Simulation summary

Calculations on ZnCu2SiSe2S2 in C2 with HSE06 yield a computed E_gap of 2.05 eV.
With PBEsol, we obtain for SnCoDy in Pnma a shear modulus of 38 GPa and a Young's modulus (Y) of 101 GPa.
Calculations on NbInSrBaO6 in F-43m with r2SCAN+rVV10 yield a magnetic moment per atom of 0.00 Bohr magnetons per atom.
Calculations on the (110) surface plane of SnIn2CdAs4 in I-42m with RPBE yield a surface energy σ of 0.36 J m-2.
Calculations on Zr2MnN3 in Immm with r2SCAN yield a ρ of 6.98 g/cm3, an energy relative to competing phases of 70 meV per atom, an E_coh per atom of 6.28 eV per atom and a Fermi-level density of states of 0.28 per eV per atom.
Calculations on Y5Te2 in C2/c with r2SCAN yield a cell volume per atom of 31.2 Å³/atom.
With r2SCAN+rVV10, we obtain for digallium pentatelluride in C2/m a ΔEf of -0.28 eV per atom.
With r2SCAN, we obtain for PbTi3B in Pm-3m a bulk modulus B of 129 GPa.
Calculations on Rh2Ho5O12 in C2/m with r2SCAN yield a shear modulus of 74 GPa and a Young's modulus (Y) of 194 GPa.
Calculations on TiNbB2 in Amm2 with r2SCAN+rVV10 yield a computed E_gap of 0.00 eV.
With r2SCAN, we obtain for AlCoFe14 in Cmmm an elongation of the Wulff polyhedron of 1.017, a particle flatness (Wulff model) of 1, a ⟨γ⟩_Wulff of 2.53 J m-2, a nanoparticle formation energy (size 5 nm) of 0.154 eV per atom and an equilibrium morphology sphericity of 0.97.
Calculations on the (111) surface plane of AuCu3-type lanthanum tristannide with r2SCAN (remark: on (111), O next to La, H to La and Sn) yield a DFT-r2SCAN reaction barrier for H2O dissociation from the adsorbed molecular precursor of 0.95 eV, a r²SCAN barrier height Eb for dissociative chemisorption of gaseous H2O of 0.27 eV and a DFT-r2SCAN transition-state energy for bond cleavage in H2O of 0.265 eV.
As measured, UPtAl (P-62m) has a saturation moment per atom of 0.46 μB (magnetisation along the easy c axis). With r2SCAN, we obtain for UPtAl in P-62m a magnetic moment per atom of 0.00 Bohr magnetons per atom.
With r2SCAN, we obtain for Bi2Ca2Sr2O in I4/mmm an optical dielectric constant calculated with r2SCAN of 8.29.
With r2SCAN, we obtain for CdSiN2 in Pmc21 a bulk modulus B of 187 GPa.
Calculations on the (103) surface plane of Al5Ni2Ho in Immm (no spin) with r2SCAN yield a surface energy σ of 1.43 J m-2.
With r2SCAN+U+rVV10, we obtain for the (001) surface plane of Zr2CrO6 in P-1 a surface energy σ of 1.19 J m-2.
Calculations on InMoTi2 in P4/mmm with r2SCAN yield a ρ of 7.31 g/cm3, an energy relative to competing phases of -90 meV per atom, an E_coh per atom of 4.63 eV per atom and a Fermi-level density of states of 0.66 per eV per atom.
With r2SCAN, we obtain for Al72PdLa23 in P-6m2 a magnetic moment per atom of 0.00 Bohr magnetons per atom.
Calculations on the (100) surface plane of Fe7Ta2 in Fmmm with r2SCAN yield a surface energy σ of 2.69 J m-2.
As measured, Ga2Se3 (phase not stated) has a cohesive energy of 3.37 eV per atom (heats of formation). With r2SCAN+rVV10, we obtain for monoclinic gallium sesquiselenide a ρ of 5.08 g/cm3, an energy relative to competing phases of -24 meV per atom and an E_coh per atom of 3.53 eV per atom.
With r2SCAN, we obtain for Al2Cr3B2 in Cmmm a ΔEf of -0.34 eV per atom.
Calculations on the (010) surface of La11V4O26 in P-1 with r2SCAN (remark: on (010), next to La and O) yield a DFT-r2SCAN reaction barrier for H2 dissociation from the adsorbed molecular precursor of 0.62 eV, a r²SCAN barrier height Eb for dissociative chemisorption of gaseous H2 of 0.515 eV and a DFT-r2SCAN transition-state energy for bond cleavage in H2 of 0.51 eV.
Calculations on C3A in I4/mmm with r2SCAN yield a hole polaron level above the VBM of 0.93 eV and a hole self-trapping energy of 0.21 eV.